| Compound | Space group | Case | Theory | Remark | Result | experimental value |
|---|---|---|---|---|---|---|
| negatively charged NV center in diamond with a cap germanium atom, a strain of (+2, −2, −2)% and 0.57% carbon-13 abundance | - | - | VASP (PBE) and PyCCE | - | C-13 Fermi contact constant AFC at C1 92.9 MHz; nuclear-spin quantum memories per color center 0.175; T2,Ramsey 3.97 µs; T2,echo 1.66 ms | - |
| tetragonal AlCdBSe4 | I-4 | - | r²SCAN+rVV10 | - | net magnetization 0.00 Bohr magnetons per atom | - |
| triclinic GaPb2F7 | P-1 | element: F, temperature: 800, vacancies: 0 | PET-MAD corrected by r²SCAN, by classical dynamics | an upper limit | log10 tracer self-diffusion coefficient of fluorine at 800 K with no defects introduced (DFT-corrected force-field MD, value or upper bound) -6.48 cm²/s; log₁₀ of the 800 K F ionic conductivity σ (defect-free lattice, may be an upper limit) -1.47 log₁₀ of S/cm | - |
| CuGaO2 grown at 625 °C (anion share 1, Cu share 1) with Mg at a doping level of 10^17.7 cm⁻³ | - | - | Our DFT code (r²SCAN) | - | log10 of the p-type carrier density in 1/cm³ 18.94; acceptor ionisation energy 0.452 eV; compensating charge density (log10 of the value in cm⁻³) 12.69; supersaturation Δμ -0.875 eV | - |
| orthorhombic NiCuBa2N2(100) surface | Pmmm | without spin polarization | DFT-r2SCAN | perhaps lowered by a distortion | surface formation energy 0.64 J m-2 | - |
| Li2SO4 | I-42d | - | DFT (LDA) | - | cell volume per atom 10.0 Å^3/atom | Li2SO4 (P21/c): volume 11.70 Å³/atom (diffraction) |
| orthorhombic CuMgP(210) surface | Pnma | - | PET-MAD (on structures that it relaxed, not DFT) | - | dissociative adsorption barrier of gas-phase H2O (MLIP, on MLIP-relaxed structures) 0.00 eV; activation energy for H2O* dissociation (ML potential energies and geometries) 0.53 eV | - |
| trigonal Y2GeI2 | P3m1 | - | r²SCAN+rVV10 | - | net magnetization 0.00 Bohr magnetons per atom | - |
| GaAs: GaAs with 1 B and 2 H added, and 1 Ga removed, in charge state −2, structure 39d24c | - | - | Our DFT code (PBEsol) | - | energy relative to the starting structure -0.03 eV | - |
| hexagonal Pt2Ba | P6/mmm | - | DFT-PBE | - | volumetric mass density 11.06 g/cm3; energy above the convex hull of competing phases 21 meV per atom; E_coh 5.07 eV atom⁻¹; density of states at the Fermi level 0.16 per eV per atom | - |
| orthorhombic InMg2(110) surface | Cmcm | - | DFT-r2SCAN | - | surface formation energy 0.61 J m-2 | - |
| YBi2O4Br | P4/mmm | - | DFT-HSE06 | - | theoretical E_gap 2.23 eV | - |
| cubic GaN crystal with 10^15 magnesium atoms per cubic centimeter, grown at 800 °C and anion share 1 in a hydrogen ambient of 10^−1 bar and subsequently heat-treated at 800 °C | - | - | Our DFT code (r²SCAN) | hydrogen from H2 or its compound with the anion, whichever gives it the lower chemical potential | Fermi level position at 300 K 0.297 eV; acceptor ionisation energy 0.127 eV | - |
| trigonal Hf11CaRb2N16 | P-3m1 | gap: HSE06, wavelength: 589, thickness: 500 | DFT-r2SCAN | - | theoretical Kane energy at the minimum direct band gap 0.03 eV | - |
| rhombohedral AcKO2 | R-3m | - | DFT-r2SCAN | - | net magnetization 0.00 Bohr magnetons per atom | - |
| monoclinic RuAsSe | P21/c | - | DFT-r2SCAN | - | volumetric mass density 7.92 g/cm3; energy above the convex hull of competing phases -57 meV per atom; E_coh 4.44 eV atom⁻¹ | density 8.11 g/cm³ (arsenopyrite type, 298 K, X-ray density) |